Computed values

Task: estimate the DFT (r2SCAN) result for Pb2ScNbO6 (space group Amm2).
Answer: harmonic mean of the directional hole effective masses 0.619 m₀

Q: What does PBE+D3(BJ) give for TaPtAs2Br2 (space group Pm) (+1% uniaxial strain along [010])?
A: The mean density of states in a window of roughly ±0.2 eV centred on E_F is 0.383 states/eV per atom.

Task: estimate the SCAN result for BaSrMo2O6 (space group P4/mmm) (-3.6% biaxial strain in the (001) plane, other dimensions held).
Answer: mean density of states in a window of roughly ±0.2 eV centred on E_F 0.314 states/eV per atom

Task: estimate the PET-OMAD-S+D3(BJ) (machine-learned potential) result for Hg6S2Se3Te (space group P3m1) (+2% biaxial strain in the (0001) plane).
Answer: energy relative to the unstrained structure 5.542 meV/atom and average in-plane normal stress (+ tensile, − compressive) 1.585 GPa

Q: What does PBE+D3(BJ) give for Hf2ZrSe6 (space group P-3m1) (-3% biaxial strain in the (0001) plane, other dimensions held)?
A: The average nearest-neighbor distance is 2.652 Å, the d_min(Se–first shell) is 2.647 Å and the longest Se–neighbour distance in the first coordination sphere is 2.660 Å.

Q: What does PBEsol0 give for Bi2S3 (bismuth sulphide) (space group R-3m) (-1.5% biaxial strain in the (0001) plane)?
A: The calculated smallest valence-to-conduction band gap at the same k-point is 1.978 eV.
When Bi2S3 (Pnma) is measured, the smallest direct gap is 1.7 eV (electrodeposited film).

Q: What does PET-MAD-S 1.6 (machine-learned potential) give for W2MoO9 (space group P-3m1) (+0.75% biaxial strain in the (0001) plane)?
A: The energy relative to the unstrained structure is 1.240 meV/atom and the average in-plane normal stress (+ tensile, − compressive) is 1.992 GPa.

Task: estimate the HSE06@PBE result for Ba2AlTaO6 (barium aluminum tantalate) (space group P4/mmm) (+2% biaxial strain in the (001) plane, other dimensions held).
Answer: calculated smallest valence-to-conduction band gap at the same k-point 3.125 eV

Q: What does MACE-MPA-0+D3(BJ) (machine-learned potential) give for Ti4N4SO (space group Cm) (+3% shear strain between [100] and [010])?
A: The energy relative to the unstrained structure is 0.671 meV/atom and the τ is 0.432 GPa.

Q: What does DFT (LDA) give for In2AlSb3 (space group P3m1) (+1% uniaxial strain along [11-20])?
A: The calculated band gap is 0.2 eV.

Task: estimate the hybrid DFT (HSE06) result for zinc-blende cadmium(II) telluride (space group F-43m).
Answer: calculated band gap 1.6 eV
When it is measured, the band gap is 1.5 eV (zinc blende).

Task: estimate the DFT (r2SCAN) result for LaBiAl2O6 (space group Fm-3m) (remark: doubtful: it includes the strain energy of another functional's geometry).
Answer: formation energy per atom -3.0 eV per atom

Task: estimate the DFT (PBEsol) result for Y2NiAlO6 (space group R-3) (+1% biaxial strain in the (0001) plane).
Answer: magnetic moment 0.1 μB/atom

Task: estimate the PBE+D3(BJ) result for BiSbSTe2 (space group R3m) (-2% biaxial strain in the (0001) plane).
Answer: lattice parameter along the a axis 4.113 Å, c 29.56 Å, volumetric mass density 7.110 g/cm³, average nearest-neighbor distance 2.909 Å, d_min(Bi–first shell) 3.011 Å and longest Bi–neighbour distance in the first coordination sphere 3.266 Å

Task: estimate the DFT (PBE) result for ordered In1.5Al0.5O3 (space group R32) (remark: doubtful: it includes the strain energy of another functional's geometry).
Answer: formation energy per atom -1.8 eV per atom

Task: estimate the PET-OMAD-S+D3(BJ) (machine-learned potential) result for GaAl6N7 (space group R3m) (+3% biaxial strain in the (0001) plane).
Answer: energy relative to the unstrained structure 25.77 meV/atom and average in-plane normal stress (+ tensile, − compressive) 12.60 GPa

Task: estimate the DFT (PBEsol) result for GaNbO4 (gallium orthoniobate) (space group Cmmm).
Answer: calculated band gap 1.6 eV

Task: estimate the SevenNet-l3i5 (machine-learned potential) result for Li4TaBiNb2O12 (space group R3) (-3% uniaxial strain along [0001]).
Answer: volume 11 Å³ per atom

Task: estimate the DFT (r2SCAN) result for a two-dimensional crystal of BiSbSeTe2.
Answer: m_e* 0.11 m₀

Q: What does DFT (PBE) give for ordered Y3Sc0.5In0.5N4 (space group C2/m) (+2% biaxial strain in the (001) plane)?
A: The calculated smallest valence-to-conduction band gap at the same k-point is 0.667 eV.

Q: What does hybrid DFT (HSE06) give for rock-salt burnt lime (space group Fm-3m) (+1% biaxial strain in the (001) plane)?
A: The calculated smallest valence-to-conduction band gap at the same k-point is 5.736 eV.
When unstrained CaO (Fm-3m) is measured, the smallest direct gap is 7.08 eV (assigned to Γ though others put the least direct gap at X, at an unstated temperature).

Task: estimate the HSE06@PBE result for beta-Si3N4 (space group P63/m) (at 16 GPa).
Answer: calculated band gap 6.0 eV
When Si3N4 (Fd-3m) at ambient pressure is measured, the band gap is 5.05 eV.

Task: estimate the GW (G₀W₀@PBE) result for ordered Al0.75Ga0.25Sb (space group P-43m) (+2% biaxial strain in the (001) plane).
Answer: calculated band gap 0.8 eV

Task: estimate the MS2 result for Ta2WC3 (space group P-3m1).
Answer: mean density of states in a window of roughly ±0.2 eV centred on E_F 0.367 states/eV per atom